At the BEEF-vdW level, GaB$_2$N$_2$P in P3m1, trigonal shows a volume of 11.5 Å3/atom.
Experimentally, unstrained SrCl2 (Fm-3m) has a band gap of 7.5 eV. At the LDA level, fluorite-type SrCl$_2$ in Fm$\bar{3}$m, cubic (-1.5% biaxial strain in the (001) plane) shows a computed VBM–CBM gap of 5.02 eV.
According to EAM (force field), NiAg$_3$ in Pmmm, orthorhombic (remark: doubtful: it relaxed to a cell whose proportions differ from the given one's by over 8%) has a softest optical mode frequency at q = 0 (negative if unstable) of 77.64 cm⁻¹.
According to PBEsol, ordered Al$_2$As$_{0.5}$Sb$_{0.5}$Bi in P2/m, monoclinic (at 2 GPa) has a volume of 22.3 Å3/atom.
At the PBEsol level, Zr3HfN2 in Amm2 shows an intrinsic resistivity at 300 K of 23.7 uOhm cm.
At the PBEsol level, Ba$_2$TcH$_7$ in Cm, monoclinic (+6.75% shear strain between [001] and [010]) (remark: doubtful: the cell may not be fully relaxed) shows a shortest bond length from H to its first coordination sphere of 1.664 Å and a distance from hydrogen to the furthest atom in its first coordination sphere of 1.962 Å.
According to rev-vdW-DF2, In3Al4P4As3 in R3m (remark: doubtful: it includes the strain energy of another functional's geometry) has an E$_f$ of -0.38 eV per atom.
According to r2SCAN+rVV10, TiTaWMo in Pm, monoclinic has an E$_f$ of -0.06 eV per atom.
When Mg2TiO4 (Fd-3m) is measured, the formation enthalpy is -2165 kJ/mol (298 K). At the HSE06 level, Mg2TiO4 in C2/m shows an E$_f$ of -2.95 eV per atom.
According to PET-OMat-S (machine-learned potential), ZrPd$_4$Pt$_4$ in Cm, monoclinic has a K$_0$ of 195 GPa.
According to Hartree-Fock+SOC, ordered CdSe$_{0.6}$Te$_{0.4}$ in R3m, rhombohedral has a volume of 34.0 Å3/atom.
According to HSE06, MoCu$_2$ in P4/mmm, tetragonal (remark: doubtful: it includes the strain energy of another functional's geometry) has an E$_f$ of 0.94 eV per atom.
According to r2SCAN, Ti4C3 in I4/mmm has an intrinsic resistivity at 300 K of 34.2 uOhm cm.
When CaC2 (P-1) is measured, the volume is 16.32 Å³/atom (diffraction). At the PBEsol level, CaC$_2$-II in C2/c, monoclinic shows a volume of 15.5 Å3/atom.
At the r2SCAN level, CoCu$_2$In$_2$ in P3m1, trigonal (on the lattice of CoAu2In2) (remark: doubtful; without LO-TO splitting) shows a maximum zone-center phonon frequency (no LO-TO splitting) of 178 cm⁻¹.
Experimentally, Cs2SnBr6 (Fm-3m) has a = 10.79 Å (J1_1 (K2PtCl6 type), diffraction). According to r2SCAN, vacancy-ordered double perovskite Cs2SnBr6 in Fm-3m has a crystallographic density D$_x$ of 4.336 g/cm^3, an average nearest-neighbor distance of 2.909 Å, a cell length a of 10.98 Å and a Sn-site bond length averaged over the 6 nearest neighbours of 2.630 Å.